r2SCAN meta-GGA predicts that B19 VPt (Pmma) (-0.8% uniaxial strain along [010]) has a lattice constant a of 4.384 Å, a lattice constant b of 2.660 Å, a lattice constant c of 4.786 Å, a density of 14.64 g/cm³, a mean distance to the nearest neighbour of 2.660 Å and a shortest distance from Pt to its first shell of neighbours of 2.660 Å. Experiment gives VPt (Pmma) a = 4.413, b = 2.693, c = 4.767 Å (X-ray powder diffraction, on the paper's own axes).
r2SCAN+SOC predicts that monoclinic Sn5C3Si2 (Cm, no. 8) has a density of states within about 0.2 eV of the Fermi level of 0.103 states/eV per atom.
PET-OMat-S (machine-learned potential) gives Ru2CoAl3 (P4/mmm) (remark: without LO-TO splitting) a highest zone-center phonon frequency of 361 cm-1.
rVV10 gives W2Se3Te (P3m1) (+3% biaxial strain in the (0001) plane) a volume of 24 Å³/atom.
DFT (PBEsol) gives orthorhombic Sc2S2Te (Immm, no. 71) a hole mass (harmonic mean over directions) of 0.247 m_e, a shear modulus (Hill average) of 32.25 GPa, a Young's modulus (Hill average) of 80.49 GPa, a Poisson's ratio (Hill average) of 0.248 and a longitudinal speed of sound in a polycrystal of 4.988 km/s.
PET-OMat-S (machine-learned potential) gives orthorhombic VRuPtAu (Pmmm, no. 47) (remark: without LO-TO splitting) a highest zone-center phonon frequency of 204 cm-1.
HSE06 hybrid DFT predicts that CdHgZn3S3Te2 (Cm) has a lowest optical phonon at the zone centre (negative if imaginary) of 30.01 cm⁻¹.
PET-OMAD-S+D3(BJ) (machine-learned potential) gives monoclinic ScAsSe3 (P2_1/m, no. 11) a lowest optical phonon at the zone centre (negative if imaginary) of 58.29 cm⁻¹.
LDA+SOC gives Mg6LaZr (P4/mmm) a density of states within about 0.2 eV of the Fermi level of 0.609 states/eV per atom.
HISS gives BaAgZn2 (R3m) a density of states within about 0.2 eV of the Fermi level of 0.457 states/eV per atom and a mean Fermi velocity of 6.967 10⁵ m/s.
rev-vdW-DF2 gives LiH2N (P-421m) a formation energy of -0.5 eV/atom. When LiH2N (I-4) is measured, the formation enthalpy is -186.3 kJ/mol (powder).
r2SCAN meta-GGA gives hexagonal Au3Pd (P6_3/mmc, no. 194) (in the unit cell of Au3Cu) a resistivity from phonons at 300 K (in the basal plane) of 2.413 μΩ cm, a resistivity from phonons at 300 K (along c) of 2.881 μΩ cm, an electron-phonon coupling constant λ of 0.114 and an electrons' mean free path at 300 K of 41.88 nm.